First-principles data

With DFT-PBEsol, we obtain for BaNbNO2 (P4mm) (remark: without LO-TO splitting) a highest optical phonon frequency at Γ of 751 cm^-1.

Calculations on monoclinic Sc2CrMn2Fe (C2/m, No. 12) with r2SCAN+rVV10 (remark: doubtful: it includes the strain energy of another functional's geometry) yield a ΔEf of 0.2 eV/atom.

With DFT-PBEsol, we obtain for MgAl2O4 spinel (Fd-3m) (-3% biaxial strain in the (110) plane) (remark: without LO-TO splitting) a highest optical phonon frequency at Γ of 782 cm^-1. In the lab, unstrained MgAl2O4 (cubic spinel, Fd-3m) shows a highest zone-centre phonon of 782 cm⁻¹ (single crystal, Raman spectroscopy).

Calculations on rhombohedral Pb2CdSnTe4 (R3m, No. 160) with PBE0+SOC yield an atomic volume of 32 Å³/atom.